Computed values

In experiments on Bi2Se2Te (rhombohedral tetradymite-type, R-3m), the highest zone-centre phonon is 159 cm⁻¹ (300 K, polarised micro-Raman).
Task: estimate the rev-vdW-DF2 result for Bi2Se2Te (R3m) (remark: without LO-TO splitting).
Answer: highest zone-center phonon frequency 160 cm⁻¹